According to r²SCAN, zirconium tantalum tungsten carbide (ZrTa2WC4) (space group Cmmm) (biaxial ε∥ = +3%, (010) plane) has a N(E) within ~0.2 eV of EF of 0.312 states/eV per atom.
At the PBEsol+SOC level, Al3PAs2 (space group Imm2) (-2% strain applied along the [010] axis) shows a me* of 0.31 mₑ.
At the GW (G0W0@PBE) level, scandium orthoniobate (space group P-4m2) shows a calculated direct band gap of 3.355 eV. In experiments on ScNbO4 (P2/c), the optical gap is 4.8 eV (from a fit with excitons, not a Tauc plot, at room temperature, by diffuse reflectance, on a powder).
At the PET-OMAD-S (machine-learned potential) level, Li6ZnO4 (space group P42/nmc) (+1.5% biaxial strain in the (001) plane) shows a mean atomic volume of 9 Å^3/atom.
According to PBE+D3(BJ), AgO4I (space group I-42m) has a mean atomic volume of 16 Å^3/atom. In the lab, AgO4I (I41/a) shows a volume of 14.51 Å³/atom (diffraction).
At the SCAN level, ordered Ta0.75Nb0.25N (space group C2/m) shows a N(E) within ~0.4 eV of EF of 0.152 states/eV per atom.
At the r²SCAN level, the Gd-Pt-Bi compound GdPtBi (space group F-43m) shows a largest single-site spin moment (m_max) of 6.816 μB. In the lab, it shows an ordered moment of 7.6 μB (half-Heusler (MgAgAs type), for Gd, 0 K, neutron powder diffraction).
At the r²SCAN level, Sr4Fe4O11 (space group Cmmm) (-2% uniaxial strain along [001]) shows a longest Sr bond length in the first coordination shell of 2.978 angstrom and a mean strain normal to the load axis of 0.491 %.
According to LDA, zinc indium aluminum oxide (Zn2InAlO5) (space group P63/mmc) ((0001) plane strained biaxially by +2%, remaining dimensions unchanged) has an energy difference ΔE with respect to the unstrained lattice of 10.02 meV per atom and an average in-plane normal stress (+ tensile, − compressive) of 7.420 GPa.
At the revPBE level, L21 AuCuZn2 (remark: without LO-TO splitting) shows an ω_max(Γ) of 195 cm⁻¹.
According to LDA, GeYSbS4 (space group I-4m2) has a formation enthalpy of -0.9 eV atom⁻¹.
According to rVV10, lead tin iodide (Pb2SnI6) (space group P-3m1) has a formation enthalpy of -1.0 eV atom⁻¹.
According to PET-OMAD-S+D3(BJ) (machine-learned potential), beta-cristobalite silicon(IV) oxide (space group Fd-3m) (biaxial ε∥ = -0.5%, (111) plane) has an energy difference ΔE with respect to the unstrained lattice of 0.725 meV per atom and an average in-plane normal stress (+ tensile, − compressive) of -1.371 GPa.
According to PBE+D3(BJ), Ga4TeSe3 (space group P3m1) has a reciprocal of the direction-averaged inverse hole effective mass of 0.145 mₑ, a Voigt–Reuss–Hill shear modulus of 19.67 GPa, a VRH Young's modulus of 48.56 GPa, an elastic constant C11 of 87.15 GPa and an elastic constant C12 of 22.92 GPa.
At the r²SCAN level, a sheet of MoSeTe (remark: doubtful: the gap is so narrow that the bands may be crossed or inverted) shows a calculated direct band gap of 0.205 eV.
According to PET-OMat-S (machine-learned potential), MoCrC2Se2 (space group P2/m) has a mean atomic volume of 15 Å^3/atom.